r²SCAN+rVV10 run on Na3ThCl6F [P63mc] finished: volume = 22.5 Å³/atom
r²SCAN+rVV10 run on CsNd2Te6 [No. 139] finished: volume = 34.6 Å³/atom
r²SCAN run on MgFeGe2 [No. 63] finished: volume = 15.6 Å³/atom
r²SCANh run on MgBeS2 [P3m1] finished: volume = 16.8 Å³/atom
GGA-PBE run on NiAs-type TiSe finished: volume = 17.2 Å³/atom [experimental value: volume 17.06 Å³/atom (diffraction)]
r²SCAN run on NiPtAl3 [P-3m1] finished: volume = 14.8 Å³/atom
r²SCAN+rVV10 run on Eu2WO2N2 [No. 139] finished: volume = 13.7 Å³/atom
r²SCAN run on KNiCrF6 [Imma] finished: volume = 14.5 Å³/atom
r²SCAN+rVV10 run on BaNiN [No. 63] finished: volume = 20.4 Å³/atom [experimental value: BaNiN (Pnma): volume 19.89 Å³/atom (diffraction)]
r²SCAN run on Li3Mn2NiP3 [No. 129] finished: volume = 15.2 Å³/atom
r²SCAN run on TaMnP [No. 189] finished: volume = 13.3 Å³/atom
r²SCAN run on AuBe [No. 198] finished: volume = 12.9 Å³/atom [experimental value: volume 12.71 Å³/atom (diffraction)]
r²SCAN run on Ni3ZnGa2 [No. 164] finished: volume = 11.8 Å³/atom
r²SCAN+rVV10 run on IrSeBr [Pmn21] finished: volume = 21.1 Å³/atom
r²SCAN run on La2Pt3Ge5 [No. 36] finished: volume = 19.6 Å³/atom
r²SCAN run on KV2F6 [Fm-3m] finished: volume = 14.1 Å³/atom
r²SCAN run on Li2TiS3 [C2/m] finished: volume = 16.4 Å³/atom
GGA-PBE run on Hf2GeO6 [No. 15] finished: volume = 11.1 Å³/atom
GGA-PBE run on Rb2WO4 [C2/m] finished: volume = 21.6 Å³/atom [experimental value: volume 20.38 Å³/atom (diffraction)]
r²SCAN+rVV10 run on SiO2 [No. 166] finished: volume = 14.4 Å³/atom [experimental value: SiO2 (P3221): volume 12.54 Å³/atom (diffraction)]
GGA-PBE run on BeC2N4H2 [No. 9] finished: volume = 14.1 Å³/atom
r²SCAN run on Ba2CrPaO6 [No. 127] finished: volume = 14.7 Å³/atom
r²SCAN run on K2LiBO3 [No. 5] finished: volume = 13.8 Å³/atom [experimental value: volume 13.66 Å³/atom (diffraction)]
r²SCAN+U run on CoSeO3·H2O [No. 4] finished: volume = 11.7 Å³/atom